Compound; Space group; Case; Method; Remark; Result; experiment
AgAuSnO2; C2/c, monoclinic; -; r2SCAN; doubtful; directionally averaged hole effective mass (harmonic mean) 0.461 m₀; -
Zr4CrN5; R-3m, rhombohedral; uniaxially strained by +3.6% along [0001]; PBEsol; doubtful; "mean density of states in a window of roughly ±0.2 eV centred on EF 0.300 states/eV per atom; max. atomic spin moment ms 2.191 μ_B; strain energy per atom 14.13 meV/atom"; -
InGa6As5Bi2; Imm2, orthorhombic; +2.25% equibiaxial strain in (001); PBEsol; -; calculated band gap 0.00 eV; -
ScPt5Sb; P4/mmm, tetragonal; uniaxially strained by +1.2% along [100]; OFR2; -; average volume per atom 17.2 Å³/atom; -
Ba2AgAuIn; Pmmn, orthorhombic; -; PET-MAD-S 1.6 (machine-learned potential); -; total energy with respect to the Pmmm-ordered phase -1.949 meV/atom; -
Sr3Ru2Se7; I4/mmm, tetragonal; -; PET-OMat-S (machine-learned potential); -; average volume per atom 25.1 Å³/atom; -
Pt4CoAl5; P4/mmm, tetragonal; +1.5% shear deformation between [001] and [100]; PBEsol; -; "mean density of states in a window of roughly ±0.2 eV centred on EF 0.381 states/eV per atom; spin polarization near the Fermi level 1.79 %; max. atomic spin moment ms 0.688 μ_B; strain energy per atom 0.934 meV/atom; tangential stress 1.446 GPa"; -
GeSbTe3; R-3; -; MACE-MPA-0+D3(BJ) (machine-learned potential); -; formation energy per atom -0.08 eV per atom; -
ordered Hf0.75Zr0.25O2; Cc, monoclinic; -; PBEsol; -; conduction-band effective mass 0.87 m₀; -
Ca4Pd3Zn; Pmm2, orthorhombic; -; HSE06; -; mean density of states in a window of roughly ±0.2 eV centred on EF 0.367 states/eV per atom; -
B2 TiRu; Pm-3m, cubic; uniaxially strained by -1.5% along [111]; SevenNet-l3i5 (machine-learned potential); -; "strain energy per atom 1.702 meV/atom; uniaxial normal stress (compression negative) -2.487 GPa"; -
Be4FeSn; F-43m, cubic; -; PBEsol; -; average volume per atom 9.9 Å³/atom; -
LuBiO4; I41/amd, tetragonal; -; MS-PBEl; -; conduction-band effective mass 0.19 m₀; -
Ti2Pd3; Cmcm, orthorhombic; -; HSE06; -; average volume per atom 15.3 Å³/atom; volume = 15.33 Å³/atom (diffraction)
CuIn4AlTe8; P-42m; -; r2SCAN; doubtful; conduction-band effective mass 0.13 m₀; -
Ti3RuFe2Ge3; Ima2; -; PBE; -; formation energy per atom -0.58 eV per atom; -
Ru2In3Pb; Pmma, orthorhombic; -; r2SCAN; -; "mean density of states in a window of roughly ±0.4 eV centred on EF 0.549 states/eV per atom; total energy with respect to the Fmmm-ordered phase 4.176 meV/atom"; -
Fe2AgSe2; I4/mmm, tetragonal; in the unit cell of Fe2TlSe2; revTPSS; -; magnetic moment 1.18 Bohr magnetons per atom; -
Rb2InGaAs2O; Cm, monoclinic; at a pressure of 4 GPa; WC; doubtful; conduction-band effective mass 0.15 m₀; -
MoOF4; C2/c; -; HSE06; -; calculated band gap 5.58 eV; -
ordered Mg0.25Cd0.75O; Pmmm, orthorhombic; -; PBEsol; -; mean density of states in a window of roughly ±0.2 eV centred on EF 0.089 states/eV per atom; -
Tl3ClBr2; P-3m1; -; PBEsol; -; "Voigt–Reuss–Hill shear modulus 7.38 GPa; E_VRH 19.90 GPa; elastic constant C11 31.79 GPa; elastic constant C12 13.98 GPa; elastic constant C13 19.60 GPa"; -
CsPH; C2/m, monoclinic; in the unit cell of CsAsH; PET-MAD-S 1.6 (machine-learned potential); -; bulk modulus K 8 GPa; -
AlSc4N5; R-3m; -; r²SCAN+rVV10; -; calculated band gap 0.52 eV; -